Simulation summary

* Ca5P8 in C2/m, no. 12, (001) in-plane biaxial strain of -1%: MVS calculated band gap 1.57 eV
* CH3N3O2Se in P-1, no. 2, under an applied pressure of 8 GPa: HSE06+D3(BJ) calculated band gap 4.81 eV
* Zn3CdHgSeTe4 in Pm, -3% uniaxial strain along [010]: GGA-PBEsol calculated band gap 0.00 eV
* Ti6O in P-31m, +2% uniaxial strain along [0001]: MGGAC calculated band gap 0.00 eV
* niobium oxide dibromide in C2, no. 5: vdW-DF-cx calculated band gap 0.87 eV
* Li4Pb2S5O in Cm, no. 8, with the lattice vectors of Li4Ge2S5O: RS-DDH+SOC calculated band gap 1.41 eV
* Pd7Al3 in C2/m, no. 12, (010) in-plane biaxial strain of -0.8%: vdW-DF-cx calculated band gap 0.00 eV
* Li2MgTiS4 in I-4: HSE calculated band gap 3.54 eV
* LiSc2OsO6 in P21/c, +1.5% biaxial strain in the (001) plane, other dimensions held: GGA-PBEsol calculated band gap 0.00 eV
* ZnSnGePAs in P1, no. 1: HSE calculated band gap 0.43 eV
* Ba4CaTe5 in R-3m, no. 166: GW (G0W0 from HSE06) calculated band gap 2.54 eV
* PbGe6Se3Te4 in R3m, no. 160: r²SCAN+rVV10 calculated band gap 0.53 eV
* BaZn2Bi2 in I4/mmm, no. 139: BEEF-vdW calculated band gap 0.00 eV
* Li2ReCl6 in P-31m, no. 162: HSE (remark: not the ground state) calculated band gap 2.84 eV
* Cu2Ga4AsPSe4 in C222, no. 21: r²SCAN calculated band gap 0.36 eV
* TlCu7O4 in C2/m: PBEsol0 calculated band gap 2.35 eV
* In5AuSb6 in C222, no. 21, with the lattice vectors of In5GaSb6: HSE calculated band gap 0.00 eV
* Cu2CdSiSe2Te2 in Fmm2, no. 42, (100) in-plane biaxial strain of -2.25%: GGA-PBEsol (remark: doubtful: the gap is so narrow that the bands may be crossed or inverted) calculated band gap 0.07 eV
* AuCd-type MoPt: WC calculated band gap 0.00 eV
* wolframite-type nickel molybdate in P2/c, no. 13, under biaxial strain of -3% in the (001) plane, other dimensions fixed: evGW0@r²SCAN calculated band gap 2.83 eV; vs lab value: unstrained NiMoO4 (P2/c): band gap 1.7 eV (polycrystal, 295 K, optical reflectance edge)
* PdGeS4 in P2/m, no. 10, with the lattice vectors of PdGeSe4: r²SCAN+D3(BJ) calculated band gap 0.51 eV
* Ca2HfTiO6 in I4/m: HSE calculated band gap 4.61 eV
* Cu4AlGa in Pmmm: HSE calculated band gap 0.00 eV
* VTaCTe2 in P3m1, no. 156, with the lattice vectors of VTaCSe2: rVV10 calculated band gap 0.00 eV
* Ru2CoPt4Cu in P4/mmm, -1% biaxial strain in the (001) plane: HSE calculated band gap 0.00 eV
* C40 vanadium disilicide in P6222, no. 180, uniaxially strained by -2% along [0001]: MVS calculated band gap 0.00 eV; vs lab value: unstrained VSi2 (P6222): band gap 0 eV (a metal, no gap)
* MgPb3S4 in C2/m, no. 12, (001) in-plane biaxial strain of +1%: HSE calculated band gap 1.40 eV
* C8H10N14O4 in P-1, no. 2, (001) in-plane biaxial strain of +1%: rVV10 calculated band gap 1.80 eV
* Ir3RhPt2 in P3m1: PBEsol+DMFT calculated band gap 0.00 eV
* NbMoWReSe8 in Pmm2, no. 25, (010) in-plane biaxial strain of +1.5%: HSE06+D3(BJ) calculated band gap 0.00 eV
* TaW2BC in Pmc21, no. 26: GGA-PBEsol calculated band gap 0.00 eV
* Rh3In4 in R-3m, no. 166: GGA-PBEsol calculated band gap 0.00 eV